cubic PbZrO3 was studied in DFT (PBEsol), where its Poisson's ratio (Hill average) equals 0.289, its longitudinal speed of sound in a polycrystal equals 5.886 km/s, its transverse speed of sound in a polycrystal equals 3.206 km/s and its elastic Debye temperature equals 438.7 K.
Within DFT (LDA), B1 ScN is found to have a Poisson's ratio (Hill average) of 0.190, a longitudinal speed of sound in a polycrystal of 10.00 km/s, a transverse speed of sound in a polycrystal of 6.184 km/s and an elastic Debye temperature of 916.6 K. When it is measured, the Debye temperature is 721 K.
B1 InN was studied in DFT (PBEsol), where its Poisson's ratio (Hill average) equals 0.255, its longitudinal speed of sound in a polycrystal equals 6.123 km/s, its transverse speed of sound in a polycrystal equals 3.510 km/s and its elastic Debye temperature equals 499.3 K. In experiments on InN (P63mc), the Debye temperature is 660 K (298 K).
Within DFT (r2SCAN), NaCl-type CsH is found to have a Poisson's ratio (Hill average) of 0.226, a longitudinal speed of sound in a polycrystal of 2.347 km/s, a transverse speed of sound in a polycrystal of 1.397 km/s and an elastic Debye temperature of 144.1 K.
Within DFT (LDA), CaMgGe in F-43m, No. 216 is found to have a Poisson's ratio (Hill average) of 0.220, a longitudinal speed of sound in a polycrystal of 5.433 km/s, a transverse speed of sound in a polycrystal of 3.254 km/s and an elastic Debye temperature of 371.0 K.
Within DFT (PBEsol), B1 ScP is found to have a Poisson's ratio (Hill average) of 0.234, a longitudinal speed of sound in a polycrystal of 7.471 km/s, a transverse speed of sound in a polycrystal of 4.403 km/s and an elastic Debye temperature of 553.4 K.
antiperovskite Sc3BPb was studied in DFT (PBE), where its Poisson's ratio (Hill average) equals 0.174, its longitudinal speed of sound in a polycrystal equals 5.420 km/s, its transverse speed of sound in a polycrystal equals 3.406 km/s and its elastic Debye temperature equals 407.4 K.
Within DFT (r2SCAN), cubic perovskite AgMgF3 is found to have a Poisson's ratio (Hill average) of 0.294, a longitudinal speed of sound in a polycrystal of 5.438 km/s, a transverse speed of sound in a polycrystal of 2.936 km/s and an elastic Debye temperature of 427.6 K.
Within optB88-vdW, rock-salt SnTe in Fm-3m is found to have a Poisson's ratio (Hill average) of 0.226, a longitudinal speed of sound in a polycrystal of 3.479 km/s, a transverse speed of sound in a polycrystal of 2.070 km/s and an elastic Debye temperature of 210.9 K. Measurements on it find a Poisson's ratio of 0.267 (isotropic average of measured elastic constants), a longitudinal speed of sound of 3250 m/s, or 3.25 km/s (ultrasonic pulse echo), a transverse speed of sound of 1750 m/s (ultrasonic pulse echo) and a Debye temperature of 132 K (cubic).
Within DFT (PBEsol), zinc-blende AlP in F-43m is found to have a Poisson's ratio (Hill average) of 0.276, a Vickers hardness (empirical estimate) of 6.911 GPa, a longitudinal speed of sound in a polycrystal of 7.933 km/s, a transverse speed of sound in a polycrystal of 4.412 km/s and an elastic Debye temperature of 534.8 K. In the lab, it shows a Vickers hardness of 9.4 GPa (zincblende) and a Debye temperature of 687 K (300 K).
cubic perovskite SrTiO3 (P = 4.5 GPa) was studied in DFT (r2SCAN), where its Poisson's ratio (Hill average) equals 0.242, its longitudinal speed of sound in a polycrystal equals 8.554 km/s, its transverse speed of sound in a polycrystal equals 4.990 km/s and its elastic Debye temperature equals 726.7 K. In the lab, SrTiO3 (Pm-3m) shows a Debye temperature of 515 K (from heat capacity below 9 K, on a single crystal). In the lab, SrTiO3 (Pm-3m) at ambient pressure shows a Poisson's ratio of 0.23. In the lab, SrTiO3 (perovskite structure, Pm-3m) at ambient pressure shows a longitudinal speed of sound of 8.03 km/s (polycrystal) and a transverse speed of sound of 4.78 km/s (polycrystal).
Within BLYP, LaB6 in Pm-3m, No. 221 (in the unit cell of YB6) is found to have a Poisson's ratio (Hill average) of 0.210, a longitudinal speed of sound in a polycrystal of 8.909 km/s, a transverse speed of sound in a polycrystal of 5.394 km/s and an elastic Debye temperature of 823.9 K. When unstrained LaB6 (Pm-3m) is measured, the Poisson's ratio is 0.2 and the Debye temperature is 491 K (single crystal, overall value for both sublattices, single-crystal X-ray diffraction).